Calculated properties

cubic MnCs<sub>2</sub>F<sub>6</sub> in Fm-3m; PBEsol; largest atomic spin magnetic moment: 2.696 μB
hexagonal Ni<sub>4</sub>YB in P6/mmm; PBE; largest atomic spin magnetic moment: 0.000 μB
corundum V<sub>2</sub>O<sub>3</sub> in R-3c, uniaxial strain ∥ [0001]: +1.2%; r²SCAN+rVV10; largest atomic spin magnetic moment: 0.994 μB; vs measured: unstrained V2O3 (R-3c): ordered moment 1.2 μB (for V)
monoclinic Pd<sub>4</sub>Gd<sub>4</sub>Ge<sub>3</sub> in C2/c; PBE+U; largest atomic spin magnetic moment: 6.990 μB
orthorhombic Co<sub>3</sub>W<sub>6</sub>V<sub>3</sub>C<sub>2</sub> in Imm2; PBE; largest atomic spin magnetic moment: 0.000 μB
TiCl2 in Fm-3m; r²SCAN+rVV10; largest atomic spin magnetic moment: 1.671 μB
tetragonal MnLaPO in P4/nmm, pressure: 4 GPa; LDA; largest atomic spin magnetic moment: 3.623 μB; vs measured: MnLaPO (ZrCuSiAs type tetragonal, P4/nmm) at ambient pressure: ordered moment 3.28 μB (powder, for Mn, neutron diffraction)
hexagonal MnBe<sub>3</sub>CsF<sub>9</sub> in P-6c2; PBE+U; largest atomic spin magnetic moment: 4.690 μB
tetragonal Ga<sub>2</sub>MnRu in P4/mmm, pressure: 6 GPa; PBE (remark: doubtful); largest atomic spin magnetic moment: 2.464 μB
rhombohedral AuCrO<sub>2</sub> in R-3m, pressure: 10 GPa; PBEsol (remark: doubtful); largest atomic spin magnetic moment: 2.319 μB
tetragonal CrWO<sub>6</sub> in P4/mmm, (001) in-plane biaxial strain of -3%; r2SCAN (remark: doubtful); largest atomic spin magnetic moment: 0.417 μB; energy relative to the unstrained structure: 50.40 meV/atom
orthorhombic NiEuSb in Pnma; PBE+U; largest atomic spin magnetic moment: 6.710 μB